Simulation summary

Calculations on the (0001) surface of corundum-type Ti2O3 in R-3c (9.3 Å film) with r2SCAN meta-GGA yield a WF of 3.4 eV. Experiment gives Ti2O3 (R-3c) a work function of 3.9 eV (single crystal, (10-12) face, UHV cleaved).

Calculations on a neutral Ti-on-Nb antisite in TiNbMoSi6 in P2 (36-atom cell, from the pure elements) with DFT (PBE) (remark: doubtful: it includes the strain energy of another functional's geometry) yield an E_f of -0.2 eV.

With MACE-MPA-0 (machine-learned potential), we obtain for kotulskite (PdTe) in No. 194 a cell volume per atom of 22 Å³ per atom. In experiments on it, the volume is 21.17 Å³/atom (diffraction).

Calculations on a nanosheet of Si2Ge2H (Cl-terminated in place of the outermost H) with DFT (PBEsol) yield an average nearest-neighbor distance of 2.269 Å, a thickness between the outermost atoms of 14.70 Å and a nearest-neighbor distance between a substituted site and the rest of the film of 2.059 Å.

With WC, we obtain for a nanosheet of ordered Mo0.5W0.5Se2 an EA of 3.8 eV.

Calculations on a neutral P-on-Ga antisite (P_{Ga}) (site 5 of 6) in Ga6P2As3Sb in No. 156 (supercell of 36 atoms) with DFT (PBEsol) yield an avg. 1NN radial relaxation around the defect (+ outward, − inward) of 0.005 Å and a largest displacement of a host atom of 0.161 Å.

With DFT-LDA, we obtain for CrAsSe4 in No. 10 (remark: doubtful: it includes the strain energy of another functional's geometry) a heat of formation of -0.2 eV per atom.

With RPBE, we obtain for a (311) thin film of Al (film thickness ~11 Å) a WF of 4.0 eV.

Calculations on wurtzite MgO in P63mc with HSE06+D3(BJ) yield a computed Eg^dir of 5.095 eV. Experimentally, MgO (rock-salt, Fm-3m) has a band gap of 8.0 eV (approximate value).

Calculations on NiCuAl2 in No. 10 with DFT (PBEsol) yield a lattice parameter along the a axis of 4.276 Å, a cell length b of 2.720 Å and a c lattice constant of 4.671 Å.

Calculations on SbVSe4 in No. 10 with DFT-LDA (remark: doubtful: the cell's symmetry or starting geometry may have kept it from a lower structure) yield a net magnetic moment μ of 0.0 μB/atom.

Calculations on a neutral S vacancy (V_{S}) (site 2 of 3) in ordered AlSe0.25S0.75 in No. 156 (supercell of 32 atoms) with HSE06@PBE yield a computed widest DOS gap near the Fermi level EF of 1.337 eV and a computed E_gap (HOMO-LUMO) of 1.337 eV.

With optB86b-vdW, we obtain for the body-centered cubic Nb(001) surface (16.5 Å thick film) (remark: doubtful: it includes the strain energy of another functional's geometry) an E_surf of 2.6 J/m². As measured, Nb (Im-3m) has a mean surface energy of 2.1 J/m² (high temperature, near melting point).

With WC, we obtain for Hf3Nb3Al2C4 in No. 164 a DOS within ~0.4 eV of EF of 0.317 states/eV per atom.

Calculations on SnS2 in No. 227 with PET-MAD-S 1.6 (machine-learned potential) yield a cell volume per atom of 24 Å³ per atom.

Calculations on Si2GeO6 in No. 5 with DFT-LDA yield a me* of 0.52 m0.